Computed values

Compound	Space group	Case	Functional	Remark	Volume [Å³/atom]	measured
MgZnZr4O10	Amm2	-	SevenNet-0 (machine-learned potential)	-	14.0	-
Ca2LaIrO6	R-3	-	GGA-PBE	-	14.4	-
marcasite-type ruthenium diarsenide	Pnnm	uniaxially strained by +0.75% along [010]	PBE+SOC	-	17.3	unstrained RuAs2 (Pnnm): volume = 16.61 Å³/atom (diffraction)
AlB5N3P3	C2	-	PBE+D3(BJ)	-	14.5	-
one-dimensional long-period superstructure PdCu3	P4/mmm	under 4.5 GPa	r²SCAN	-	12.1	PdCu3 (P4mm) at ambient pressure: volume = 12.61 Å³/atom (diffraction)
CrFeHgZn	P4mm	-	GGA-PBEsol	not the ground state	14.7	-
ordered Ge0.25Si0.75	R3m	-	DFT-LDA	-	20.1	-
manganese telluride	P63/mmc	under 3 GPa	GGA-PBEsol	-	20.0	MnTe (P63/mmc) at ambient pressure: volume = 25.20 Å³/atom (diffraction)